trigonal GeSb₄Te₇, (0001) biaxial strain, ε = -2.4%; r2SCAN+rVV10; average volume per atom: 31.1 Å³ per atom
2H-WS₂; LDA; average volume per atom: 17.2 Å³ per atom; vs experiment: volume = 17.68 Å³/atom (diffraction)
ordered InSe₀.₅S₀.₅, two-dimensional structure; PBE+D4 (remark: doubtful); IP: 6.30 eV
Hf3TiN4 in Pm-3m, +3% biaxial strain in the (001) plane, other dimensions held; PET-OMAD-S (machine-learned potential); energy relative to the unstrained structure: 35.53 meV atom⁻¹; average in-plane normal stress (+ tensile, − compressive): 16.48 GPa
ordered Mg₀.₇₅Zn₀.₂₅O in Cmmm; PBEsol; lowest optical phonon frequency at Γ (imaginary shown as negative): 156.4 cm^-1; average ε∞: 3.591; isotropically averaged refractive index n(λ → ∞): 1.895
AlGaInN₃ in P3m1; PW91 (remark: doubtful: it includes the strain energy of another functional's geometry); enthalpy of formation: -0.54 eV atom⁻¹
Rb₂S₃ in Cmc2₁, (100) biaxial strain, ε∥ = +1%, ε⊥ = 0; PBE; average nearest-neighbor distance: 2.596 Å; shortest bond length from Rb to its first coordination sphere: 3.289 Å; longest center-to-vertex distance in the Rb coordination polyhedron: 3.878 Å
B1 SiC, (001) biaxial strain, ε∥ = +3%, ε⊥ = 0; PET-OMat-S (machine-learned potential); lowest optical phonon frequency at Γ (imaginary shown as negative): 223.3 cm^-1